First-principles data

Within DFT-HSE06, CsPt2S3 (space group R-3m) is found to have a computed minimum direct band gap of 2.27 eV, a crystal density of 6.55 g/cm3 and a signed distance to the hull of all other phases (positive above) of -46 meV per atom.

When CaGeO3 (I41/a) is measured, the density is 4.44 g/cm³ (garnet). Within r2SCANh, calcium metagermanate (space group I41/a) is found to have a computed minimum direct band gap of 4.51 eV, a crystal density of 4.44 g/cm3 and a signed distance to the hull of all other phases (positive above) of -9 meV per atom.

Experimentally, K2ZnO2 (Ibam) has a density of 3.45 g/cm³ (single crystal, X-ray density). K2ZnO2 (space group Ibam) was studied in DFT-HSE06, where its computed minimum direct band gap equals 3.62 eV, its crystal density equals 3.44 g/cm3 and its signed distance to the hull of all other phases (positive above) equals -16 meV per atom.

Cu2FeSiSe4 (space group Pmn21) was studied in DFT-HSE06, where its computed minimum direct band gap equals 2.14 eV.

As measured, Ag3PS4 (Pmn21) has a band gap of 2.43 eV (powder, diffuse reflectance) and an optical gap of 2.43 eV (at room temperature, by diffuse reflectance). silver tetrathiophosphate (space group Pmn21) was studied in DFT-HSE06, where its computed minimum direct band gap equals 2.21 eV, its computed band gap with SOC equals 2.20 eV, its crystal density equals 4.56 g/cm3 and its signed distance to the hull of all other phases (positive above) equals -30 meV per atom.

Ba2CuSi2O7 (space group P-421m) was studied in r2SCAN+U, where its computed minimum direct band gap equals 1.58 eV.

BaCrTeO6 (space group C2) was studied in DFT-HSE06, where its computed minimum direct band gap equals 2.89 eV and its computed band gap with SOC equals 2.89 eV.

Within DFT-HSE06, LaMoO4 (space group P21/c) is found to have a computed minimum direct band gap of 1.61 eV, a computed band gap with SOC of 1.58 eV, a crystal density of 6.22 g/cm3 and a signed distance to the hull of all other phases (positive above) of 84 meV per atom.

HgNb2O6 (space group Pbcn) was studied in DFT-HSE06, where its computed minimum direct band gap equals 2.96 eV, its computed band gap with SOC equals 2.93 eV, its crystal density equals 7.10 g/cm3 and its signed distance to the hull of all other phases (positive above) equals 56 meV per atom.

Experiment gives Fe3Al2Si3 (P-1) a band gap of 0.18 eV (polycrystal, Arrhenius plot of resistivity). Within DFT-HSE06, Fe3Al2Si3 (space group P-1) is found to have a computed minimum direct band gap of 1.16 eV.

Y2HgO4 (space group C2/m) was studied in r2SCANh, where its computed minimum direct band gap equals 3.68 eV, its computed band gap with SOC equals 3.59 eV, its crystal density equals 7.11 g/cm3 and its signed distance to the hull of all other phases (positive above) equals -16 meV per atom.

TiSnO4 (space group I41/amd) was studied in DFT-HSE06, where its computed minimum direct band gap equals 3.99 eV.